Compound  Symmetry  Case  Functional  Remark  Hole effective mass (harmonic mean over directions) [m_0]  experimental value
PtHgF₆  R-3  -  GGA-PBEsol  doubtful  3.086  -
Al₃Ga₄P₂As₅  Imm2  -  r²SCAN  -  0.218  -
zinc-blende CdS  F-43m  +2% uniaxial strain along [110]  mTASK  -  0.448  unstrained CdS (wurtzite, P63mc): hole mass = 0.8 m_e
Mg₇S₂Se₂Te₃  R3m  -  GGA-PBEsol  -  0.503  -
α-tin(II) selenide  -  -  r2SCAN+rVV10  -  0.316  hole mass = 0.35 m_e (photoemission)
C₁₂H₁₂N₂Se₂  P-1  -  r2SCAN+D3(BJ)  doubtful  1.886  -
B₇N₂P₅  I-4m2  -  SG4  doubtful: the gap is so narrow that the bands may be inverted  0.298  -
Al₂InBAs₄  Cm  -  r²SCAN  doubtful: the gap is so narrow that the bands may be inverted  0.218  -
ordered Sn₀.₂Ge₀.₈Se₀.₆Te₀.₄  I4mm  -  LAK  -  0.079  -
GaTlF₆  R-3  +3% isotropic strain within the (0001) plane  r²SCAN  doubtful  2.852  -
carbon diselenide  Pbcn  -  rVV10  doubtful  0.662  -
ZnLuSbO  P4/nmm  -  r²SCAN  -  0.297  -
barium hafnium sulfide  R-3  -  revTPSS  doubtful  0.735  -
copper(I) dicyanamide  Pnma  -  r²SCAN  doubtful  2.504  -
CdMg₃RbP₃  Pmm2  using the CsMg₃CdP₃ cell parameters  GGA-PBEsol  doubtful  0.878  -
LiBGeS₄  C2  -  GGA-PBEsol  doubtful  0.741  -
CsNbCl6  F-43m  -  WC  doubtful  3.024  -
NbCs₃O₈  I-42m  using the Rb₃NbO₈ cell parameters  HSE  doubtful  3.267  -
ZnKAs  P6₃/mmc  -  TASK  -  0.178  -
TiSHCl  R3m  -  TM  -  1.053  -
In₂Mg₃O₆  R3m  -  AM05  doubtful  2.539  -
CdKCO₃F  P-6m2  pressure: 1.5 GPa  GGA-PBEsol  doubtful  6.179  -
ordered KSbTe₀.₅Se₁.₅  P1  -  SCAN  -  1.526  -
CuNCO  Cm  ε = +3.6% along [010], all other strain components zero  LDA  doubtful  3.353  -
C9H5N  P-1  at 0.5 GPa  r2SCAN+rVV10  -  2.781  -
Al₂In₃B₃P₈  P222  -1% isotropic strain within the (010) plane  LDA  -  0.240  -
CuCNS  P6₃mc  -  r²SCAN  -  0.790  -
AlAg₂NaF₆  Fm-3m  pressure: 1.5 GPa  GGA-PBEsol  -  3.301  -
K2AsGeH  P21/m  -  r2SCAN+rVV10  -  0.456  -
Pb₂SrTe₂Se  Immm  -  AK13  -  0.252  -
lithium aluminum diselenide  I-42d  -1.6% uniaxial strain parallel to [100]  SCAN  -  0.612  -
Ti₂BiScBa₂O₉  Cmmm  -  GGA-PBEsol  doubtful  1.320  -